DFT results

When Ni₃PtGe₂ (P4mm, No. 99) is calculated with DFT (r2SCAN), the lattice constant a is 3.573 Å, the lattice constant c is 6.082 Å, the density is 11.04 g/cm³ and the mean distance to the nearest neighbour is 2.351 Å.
When Al₂Ga₂AgCu₃Te₈ (C2, No. 5) is calculated with PBEsol0, the computed smallest direct gap is 1.626 eV.
We ran rVV10 on AsSI (P-1, No. 2) and found that its hole mass (harmonic mean over directions) is 0.787 m_e, its shear modulus (Hill average) is 6.29 GPa, its Young's modulus (Hill average) is 16.65 GPa and its Poisson's ratio (Hill average) is 0.324.
When Sn₂Ge₁₁Si (R3m, No. 160) is calculated with DFT (r2SCAN), the lattice constant a is 4.078 Å, the lattice constant c is 70.88 Å, the density is 5.193 g/cm³ and the mean distance to the nearest neighbour is 2.486 Å.
When FeScC₂ (Amm2, No. 38) is calculated with DFT (r2SCAN) (remark: doubtful), the orbital moment of the most magnetic element is 0.043 μB.
We ran DFT (PBEsol) on perovskite CrYO₃ (+1.6% axial strain in the [100] direction) (remark: not the ground state) and found that its volume is 10.8 Å³/atom.
We ran r2SCAN+D3(BJ) on C₈H₈N₂O₂ (C2/c, No. 15) (P = 4.5 GPa) and found that its volume is 7.5 Å³/atom. When C8H8N2O2 (C2/c) at ambient pressure is measured, the volume is 9.38 Å³/atom (133 K, diffraction).
When ZrMoCN (P4mm, No. 99) is calculated with DFT (r2SCAN), the volume is 11.5 Å³/atom.
When Fe2TeS6 (P42/mnm) is calculated with DFT (PBEsol), the volume is 17.8 Å³/atom.
We ran rev-vdW-DF2 on AgScCs₂H₆ (Fm-3m, No. 225) and found that its computed band gap is 1.94 eV.
When Ni₄Rh (I4/mmm, No. 139) is calculated with vdW-DF-C09, the net moment is 0.65 μB/atom.
When MgSiO₃ post-perovskite (Cmcm, No. 63) is calculated with DFT (PBEsol), the median energy of the optical transitions is 12.83 eV.
When HfY₂MgO₆ (R3, No. 146) is calculated with WC, the volume is 12.6 Å³/atom.
We ran PET-OMat-S (machine-learned potential) on Mg₃STe₂ (Imm2, No. 44) and found that its lowest optical phonon at the zone centre (negative if imaginary) is 53.33 cm⁻¹.
When Ga₂PdSc₂ (P4/mbm, No. 127) is calculated with BEEF-vdW, the computed band gap is 0.00 eV.
We ran DFT (PBEsol) on HfCrNaTe₄ (Cm, No. 8) and found that its energy of formation is -0.58 eV/atom.
We ran rev-vdW-DF2 on MnP₂Se₂ (P-3m1, No. 164) (remark: doubtful) and found that its spin polarisation near the Fermi level is -24.51 %.
We ran r2SCAN+SOC on Zn₄ScZr (P6₃mc, No. 186) (at the lattice parameters of ScAgZn₄) and found that its density of states within about 0.4 eV of the Fermi level is 0.865 states/eV per atom.
When NiCoCeAs₂ (P4/nmm, No. 129) (-1.2% axial strain in the [110] direction) is calculated with DFT (PBEsol), the density of states within about 0.2 eV of the Fermi level is 0.812 states/eV per atom, the energy relative to the unstrained cell is 1.089 meV/atom and the uniaxial stress, positive in tension is -1.771 GPa.
When La₃MgO (Pm-3m, No. 221) (P = 0.5 GPa) is calculated with vdW-DF2, the volume is 28.5 Å³/atom.
We ran PET-OMat-S (machine-learned potential) on AlCu₂Pt₂Co (Fmm2, No. 42) (P = 6 GPa) and found that its volume is 13.4 Å³/atom.
When BeAs2 (C2/c) (at 8 GPa) is calculated with TM, the hole mass (harmonic mean over directions) is 0.182 m_e.
We ran DFT (r2SCAN) on Zn₃CdO₄ (R-3m, No. 166) (+2% biaxial (0001) strain at constant perpendicular cell length) and found that its onset of strong absorption (10 per μm) is 2.788 eV, its reflectance at 589 nm is 18.57 %, its refractive index at 589 nm is 2.499, its extinction coefficient at 589 nm is 0.180, its refractive index at 193 nm is 2.074 and its extinction coefficient at 193 nm is 0.826.
When VO₂(R) is calculated with mBEEF, the density of states within about 0.2 eV of the Fermi level is 0.446 states/eV per atom, the spin polarisation near the Fermi level is 100 % and the largest spin moment on one atom is 1.186 μB.
We ran DFT (r2SCAN) on CoZrGe (Pnma, No. 62) (-1% axial strain in the [010] direction) and found that its volume is 15.3 Å³/atom.
We ran PET-OMat-S (machine-learned potential) on LaNiO3 (Imma) (-4.5% biaxial strain in the (001) plane) and found that its energy relative to the unstrained cell is 40.81 meV/atom and its mean in-plane stress, positive in tension is -13.41 GPa.
We ran TASK on NaTiSe4 (P21/c) (+3% biaxial strain in the (010) plane) and found that its computed smallest direct gap is 1.549 eV.
We ran B3PW91 on Cd₃Be₂SSe₄ (I-4m2, No. 119) ((001) biaxial strain, ε = +3%) and found that its computed smallest direct gap is 2.362 eV.
When AlRh₂Fe (P4/mmm, No. 123) (at the lattice parameters of FeRh₂In) is calculated with WC, the orbital moment of the most magnetic element is 0.067 μB.
When YBr₃ (P6₃/m, No. 176) is calculated with DFT-LDA, the mean electron mass is 1.35 m_e.
We ran revTPSS on Hf3PtS4Te4 (P2/m) (remark: doubtful: it includes the strain energy of another functional's geometry) and found that its energy of formation is -0.86 eV/atom.
We ran MACE-MPA-0+D3(BJ) (machine-learned potential) on LuInCl6 (C2/c) and found that its volume is 27.7 Å³/atom.